Simulation summary

vacancy-ordered double perovskite cesium hexachlorotitanate (external pressure of 4 GPa) was studied in PW91, where its calculated Eg (direct) equals 2.204 eV. Within HSE06, a freestanding sheet of titanium disulfide (keeping the HfS2 lattice) is found to have a calculated Eg (direct) of 1.442 eV. wurtzite indium phosphide was studied in HSE06@PBE, where its calculated Eg (direct) equals 1.417 eV. Experimentally, InP (P63mc) has a band gap of 1.42 eV (nanostructure, 300 K, photoluminescence). Al2PSb (R3m) (under biaxial strain of -0.8% in the (0001) plane) was studied in HSE06, where its calculated Eg (direct) equals 1.148 eV.